Crystal & Symmetry & Case & Functional & Remark & Result & experimental value \\
\hline
Ga2SeS & - & 2D sheet & CHGNet 0.3.0 (machine-learned potential) & without LO-TO splitting & highest-frequency Γ mode without LO–TO splitting 269 1/cm & - \\
Zr6BSnSi & P-6 & - & DFT-LDA & - & density of states within about 0.4 eV of the Fermi energy 0.756 states/eV per atom & - \\
LaSc2N3 & P-3m1, #164 & - & hybrid DFT (HSE06) & doubtful: the step to a band edge, which was taken from another method's bands, may not hold here & calculated lowest direct bandgap 1.004 eV & - \\
BaPbTi2O6 & Pmm2, #25 & - & DFT (PBEsol) & doubtful & hole effective mass (harmonic mean over directions) 0.882 m₀ & - \\
Si5C4Ge & Imm2, #44 & under uniaxial strain of -3% in the [010] direction, other dimensions fixed & DFT (PBEsol) & - & density of states within about 0.2 eV of the Fermi energy 0.088 states/eV per atom; strain energy per atom 12.52 meV atom⁻¹; uniaxial normal stress (compression negative) -11.17 GPa & - \\
Mo4SSe6Te & Pm & +3% uniaxial strain along [010] & HSE06@PBE & - & calculated VBM–CBM gap 1.0 eV & - \\
Ru5Ir3Ag2 & Cmmm & - & RPBE & doubtful: it includes the strain energy of another functional's geometry & E_f 0.4 eV atom⁻¹ & - \\
RbYOSe & Pmm2, #25 & in the RbYOS lattice & DFT (PBEsol) & doubtful & mean high-frequency relative permittivity 4.020 & - \\
MnFe4SiP2 & I4/mcm, #140 & - & DFT (PBE) & - & lattice parameter a 5.975 Å; cell length c 10.14 Å & - \\
Cs2WCl6 & Fm-3m & on the lattice of Rb2WCl6 & DFT (r2SCAN) & - & Poisson's ratio from the Hill-averaged bulk and shear moduli 0.310; longitudinal acoustic velocity (polycrystalline average) 2.872 km/s; transverse wave speed cT in a polycrystalline solid 1.508 km/s; Debye temperature derived from elastic moduli 166.1 K & - \\
TaNbAsSb & Imm2, #44 & - & PET-OMAD-S (machine-learned potential) & - & isotropic shear modulus μ (Hill approximation) 73.15 GPa; VRH Young's modulus 189.7 GPa; Poisson's ratio from the Hill-averaged bulk and shear moduli 0.296; longitudinal acoustic velocity (polycrystalline average) 4.948 km/s; transverse wave speed cT in a polycrystalline solid 2.662 km/s; Debye temperature derived from elastic moduli 332.0 K & - \\
AlCl3 & C2/m, #12 & (001) biaxial strain, ε = -1.2% & PBE+D3(BJ) & - & atomic volume 22 Å³ per atom & unstrained AlCl3 (C2/m): volume 22.09 Å³/atom (diffraction) \\